K3ErCl6 (P21/c): calculated and measured properties

### Volume
| source | value | notes |
|---|---|---|
| r2SCAN+rVV10 | 28.6 Å³/atom | calculated |
| experiment | 29.79 Å³/atom | diffraction |